- hexagonal TiWN₂ (titanium tungsten nitride) in P6̄m2: PET-OMAD-S (machine-learned potential) average volume per atom 9.6 Å3/atom
- HfZrTiN3 in P3m1: PET-OMat-S (machine-learned potential) average volume per atom 11.2 Å3/atom
- Fe3Co8Si5 in Pm-3m: DFT-PBE average volume per atom 11.0 Å3/atom
- B2 TiCo: DFT (LDA) (remark: doubtful) average volume per atom 12.2 Å3/atom
- NbNiAl2 in I-4m2, -1% uniaxial strain along [100]: revTPSS average volume per atom 14.5 Å3/atom
- trigonal InAl₂As₃ (indium aluminum arsenide) in P3m1, uniaxial strain ∥ [0001]: +2.4%: GFN1-xTB (tight binding) average volume per atom 23.3 Å3/atom
- orthorhombic Pt₂NiSi₆ (platinum nickel silicide) in Immm: SevenNet-l3i5 (machine-learned potential) average volume per atom 15.3 Å3/atom
- AuHgSn8 in C222, +0.8% uniaxial strain along [100]: vdW-DF2 average volume per atom 31.8 Å3/atom
- orthorhombic intermetallic MnCo₇ in Cmm2, uniaxial strain ∥ [100]: +2%: MACE-MPA-0 (machine-learned potential) average volume per atom 11.1 Å3/atom
- SrPbZr2O6 in P4/mmm: optB88-vdW average volume per atom 14.6 Å3/atom
- hexagonal intermetallic AgCuAl₂ in P6̄m2, +1% isotropic strain within the (101̄0) plane: EAM (force field) average volume per atom 15.8 Å3/atom
- Ti2TaMoCo8 in P3m1: DFT-PBE average volume per atom 12.4 Å3/atom
- MgZnSe2 in R3m: PET-MAD-S 1.6 (machine-learned potential) average volume per atom 24.5 Å3/atom
- trigonal intermetallic Ag₇In₃ in P3m1, -0.75% isotropic strain within the (0001) plane: PBE+D3(BJ) average volume per atom 18.9 Å3/atom
- monoclinic Li₂CO₃, -2.25% isotropic strain within the (100) plane: DFT-PBE average volume per atom 9.8 Å3/atom [experiment: unstrained Li2CO3 (C2/c): volume = 9.74 Å³/atom (diffraction)]
- orthorhombic VTe (vanadium telluride) in Cmcm: PET-OMat-S (machine-learned potential) (remark: doubtful: it relaxed to a cell whose proportions differ from the given one's by over 8%) average volume per atom 22.0 Å3/atom [experiment: VTe (P63/mmc): volume = 20.61 Å³/atom (diffraction)]
- monoclinic intermetallic TaW₃Mo₃ in Cm: SevenNet-0 (machine-learned potential) average volume per atom 16.4 Å3/atom
- tetragonal TaWMo₂Si₈ (tantalum tungsten molybdenum silicide) in I4̄m2: DFT-PBE average volume per atom 13.9 Å3/atom
- LaCa in P4/mmm: DFT-PBEsol average volume per atom 37.1 Å3/atom
- cubic ordered Sn₀.₇₅Si₀.₂₅C in P4̄3m, -1.6% isotropic strain within the (001) plane: SevenNet-l3i5 (machine-learned potential) average volume per atom 14.5 Å3/atom
- tetragonal BaTiO₂S in P4/mmm: RPBE average volume per atom 16.9 Å3/atom
- MnS in R-3m: DFT-r2SCAN average volume per atom 17.2 Å3/atom [experiment: MnS (F-43m): volume = 21.95 Å³/atom (diffraction)]
- hexagonal intermetallic Zr₂Fe₃Ga in P6₃/mmc: DFT-PBE average volume per atom 14.9 Å3/atom
- hexagonal ordered W₀.₅Mo₀.₅S₂ in P6̄m2: DFT (LDA) average volume per atom 17.1 Å3/atom
- rhombohedral Sn₂SiC in R3m, at 4 gigapascals: DFT (LDA) average volume per atom 18.1 Å3/atom
- ZnTe in F-43m, -2% biaxial strain in the (110) plane: r2SCAN+D3(BJ) average volume per atom 27.1 Å3/atom [experiment: unstrained ZnTe (F-43m): volume = 28.08 Å³/atom (diffraction)]
- monoclinic Na₃Li₃CdBr₈ (sodium lithium cadmium bromide) in C2/m, +1.5% isotropic strain within the (100) plane: PET-MAD-S 1.6 (machine-learned potential) average volume per atom 25.6 Å3/atom
- hexagonal BaSr₂Cl₆ (barium strontium chloride) in P6̄: DFT-r2SCAN average volume per atom 26.7 Å3/atom
- BaNiAuGa2 in P4/nmm: DFT-PBE average volume per atom 21.6 Å3/atom
- IrPtNi2Si4 in Pm, -2.4% biaxial strain in the (100) plane: DFT-PBEsol average volume per atom 13.0 Å3/atom
- orthorhombic TaMnB₂ (tantalum manganese boride) in Amm2, +1.5% isotropic strain within the (010) plane: DFT-PBEsol average volume per atom 9.9 Å3/atom
- CdTe (cadmium telluride), uniaxial strain ∥ [111]: -4.5%: DFT (LDA) average volume per atom 32.9 Å3/atom [experiment: unstrained CdTe (F-43m): volume = 34.01 Å³/atom (diffraction)]